{"compound": "gallium aluminum phosphide (Ga2Al5P7)", "space_group": "R3m", "method": "r²SCAN", "average volume per atom [Å³/atom]": 20.4}
{"compound": "hafnium iron boride (HfFe2B2)", "space_group": "I4/mmm", "system": "ε_biax = -0.75% in the (001) plane", "method": "PBEsol", "lattice parameter a [angstrom]": 3.345, "c-axis lattice parameter [angstrom]": 8.938, "density ρ [g cm⁻³]": 10.36, "mean nearest-neighbor separation [angstrom]": 2.100, "shortest center-to-vertex distance in the Hf coordination polyhedron [angstrom]": 2.541, "longest Hf bond length in the first coordination shell [angstrom]": 2.791}
{"compound": "Nb-Mo-Co compound NbMoCo", "space_group": "P2/m", "method": "PBEsol", "density of electronic states g(E) within roughly 0.4 eV on either side of the Fermi level [states/eV per atom]": 1.070, "configurational energy (I4mm ordering taken as zero) [meV atom⁻¹]": 65.17}
{"compound": "GaAlPAs", "space_group": "Pmm2", "method": "SCAN", "average volume per atom [Å³/atom]": 21.6}
{"compound": "Hg2PoTe", "space_group": "P4/mmm", "system": "+2% axial strain in the [110] direction", "method": "HSE06", "density of electronic states g(E) within roughly 0.2 eV on either side of the Fermi level [states/eV per atom]": 0.472, "mean Fermi velocity ⟨v_F⟩ [10⁵ m/s]": 7.834, "strain energy [meV atom⁻¹]": 2.612, "uniaxial stress (tension positive) [GPa]": 1.473}
{"compound": "silver phosphide (Ag3P11)", "space_group": "Cm", "system": "ε_biax = -2% in the (100) plane", "method": "r²SCAN", "lattice parameter a [angstrom]": 13.04, "b lattice parameter [angstrom]": 7.423, "c-axis lattice parameter [angstrom]": 6.493, "density ρ [g cm⁻³]": 3.972, "mean nearest-neighbor separation [angstrom]": 2.238, "shortest center-to-vertex distance in the P coordination polyhedron [angstrom]": 2.164, "measured": "unstrained Ag3P11 (monoclinic, Cm): density = 3.88 g/cm³ (X-ray density, X-ray diffraction)"}
{"compound": "Hf-Cd-Ga compound HfCdGa2", "space_group": "P4/mmm", "method": "MACE-MPA-0 (machine-learned potential)", "ΔH_f [eV per atom]": -0.27}
{"compound": "PNO2F6", "space_group": "C2/m", "method": "LDA", "average volume per atom [Å³/atom]": 9.8}
{"compound": "strontium platinum cobalt silicide (Sr2PtCoSi2)", "space_group": "P-4m2", "system": "ε_biax = +1.6% in the (001) plane", "method": "r²SCAN", "average volume per atom [Å³/atom]": 24.1}
{"compound": "Co2Cu2Ni3", "space_group": "Cm", "method": "HISS", "magnetization M [μ_B/atom]": 0.95}
{"compound": "palladium germanide (Pd7Ge)", "space_group": "Fm-3m", "system": "ε_biax = +2.4% in the (001) plane", "method": "WC", "density of electronic states g(E) within roughly 0.2 eV on either side of the Fermi level [states/eV per atom]": 1.306}
{"compound": "barium erbium palladium oxide (BaEr2PdO5)", "space_group": "Immm", "method": "PET-OMat-S (machine-learned potential)", "lowest Γ-point phonon frequency excluding acoustic modes (imaginary reported as negative) [cm-1]": -209.9}
{"compound": "ICl3", "space_group": "P-1", "method": "Hartree-Fock", "calculated energy band gap [eV]": 9.73}
{"compound": "SrMgYTaO6", "space_group": "F-43m", "method": "PBEsol", "remark": "doubtful: two programs disagree under PBEsol", "m_e* [mₑ]": 0.85}
{"compound": "lithium ytterbium silver phosphide (LiYbAg2P2)", "space_group": "P-3m1", "method": "PBEsol", "elastic modulus C33 [GPa]": 116.4, "elastic modulus C44 [GPa]": 32.54, "ν_VRH": 0.311, "aggregate compressional wave velocity V_P [km/s]": 4.132, "S-wave velocity of the polycrystalline material [km/s]": 2.162, "Debye temperature from elastic constants [K]": 281.5}
{"compound": "copper mercury aluminum sulfide (Cu2HgAl2S5)", "space_group": "Cm", "method": "PBEsol", "m_e* [mₑ]": 0.17}
{"compound": "CdFe3N4", "space_group": "Pc", "method": "MACE-MPA-0 (machine-learned potential)", "ΔH_f [eV per atom]": 0.16}
{"compound": "Mn-Co compound MnCo7", "space_group": "Fm-3m", "system": "(001)-plane biaxial strain: +2%, cell clamped out of plane", "method": "PBEsol", "average of the two in-plane principal stresses (tension taken as positive) [GPa]": 7.553}
{"compound": "calcium iron oxide (CaFeO2)", "space_group": "P4/mmm", "method": "HSE06", "calculated energy band gap [eV]": 0.00}
{"compound": "gold aluminum titanium selenide (AuAlTiSe4)", "space_group": "I-4", "system": "fixed AgAlTiSe4 cell", "method": "HSE06", "mean nearest-neighbor separation [angstrom]": 2.434, "average Au-site bond length (4 nearest neighbors) [angstrom]": 2.634}
{"compound": "MoTaSeTe3", "space_group": "P3m1", "method": "SevenNet-l3i5 (machine-learned potential)", "remark": "doubtful: it includes the strain energy of another functional's geometry", "ΔH_f [eV per atom]": -0.43}
{"compound": "SnPb3SSe3", "space_group": "I4mm", "method": "TM", "remark": "doubtful: it includes the strain energy of another functional's geometry", "ΔH_f [eV per atom]": -0.53}
{"compound": "calcium magnesium mercury arsenide (Ca2MgHgAs4)", "space_group": "I-4m2", "system": "fixed Ba2MgHgAs4 cell", "method": "AM05", "density of electronic states g(E) within roughly 0.2 eV on either side of the Fermi level [states/eV per atom]": 0.303}
{"compound": "alpha-Ta2C", "space_group": "P-3m1", "method": "SCAN", "average volume per atom [Å³/atom]": 13.6, "measured": "volume = 13.77 Å³/atom (293 K, diffraction)"}